Formula  Symmetry  Functional  Remark  net magnetic moment μ [μ_B/atom]  lab value
rhombohedral CaZrN2  R-3m  r2SCAN  -  0.00  -
orthorhombic Bi2SeS2  Pnma  rev-vdW-DF2  -  0.00  -
monoclinic In2Si2O7  C2/m  r2SCAN  -  0.00  -
tetragonal CuAl3P2Se2  P-4m2  r2SCAN  -  0.00  -
cubic Pb3SiTe4  Pm-3m  r²SCAN+rVV10  -  0.00  -
Sr5B4SeO14  P4/mnc  r2SCAN  -  0.00  -
monoclinic P  C2/m  r²SCAN+D4  -  0.00  -
monoclinic Na2CrF4  P21/c  HSE06  the magnetic order is undecided  0.57  -
Ag2MgSnS4  P-4  r2SCAN  -  0.00  -
tetragonal BaFe2P2  I4/mmm  r2SCAN  -  0.00  -
MgB2C2  Pnnm  r2SCAN  -  0.00  -
Bi2MgTiO6  R3  r2SCAN  -  0.00  -
α-cristobalite SiO2  P41212  r2SCAN  -  0.00  -
hexagonal Nd2Mn3Cu9As7  P-6  r2SCAN  4f moments left out; the magnetic order is undecided  0.23  -
tetragonal TiPd6Cu  P4/mmm  r2SCAN  -  0.00  -
cubic Ag3TiTe4  P-43m  r²SCAN+rVV10  -  0.00  -
rhombohedral Ba3Mn2O8  R-3m  r²SCAN+U  -  0.00  -
tetragonal Zr6PdZn  I4/mmm  r2SCAN  -  0.00  -
monoclinic Na3ScF6  -  r²SCAN+rVV10  -  0.00  -
tetragonal Rb2CrF6  I4/mmm  r2SCAN  the magnetic order is undecided  0.22  -
monoclinic Sr4V4O11  C2  r²SCAN+U+rVV10  -  0.00  -
NaCa2Cl5  Cmcm  r2SCAN  -  0.00  -
orthorhombic CaYNi  Cmcm  r2SCAN  -  0.00  -
niningerite (MgS)  -  r²SCAN+rVV10  -  0.00  -
orthorhombic NaFeF3  Cmcm  r²SCAN+U  -  0.00  -
orthorhombic LaNi  Cmcm  r2SCAN  -  0.00  -
hexagonal HfTa2AlC2  P63/mmc  r2SCAN  -  0.00  -
4H-BaRuO3  P63/mmc  r2SCAN  -  0.00  BaRuO3 (3C cubic perovskite, Pm-3m): saturation moment per atom 0.16 μB
tetragonal Rb2HgSnSe4  I-42m  r2SCAN  -  0.00  -
rhombohedral GaCrF6  R-3  r²SCAN+U  -  0.38  -
CuSbAs2  I-42d  r²SCAN+rVV10  -  0.00  -
chalcopyrite MgSnAs2  I-42d  r²SCAN+rVV10  -  0.00  -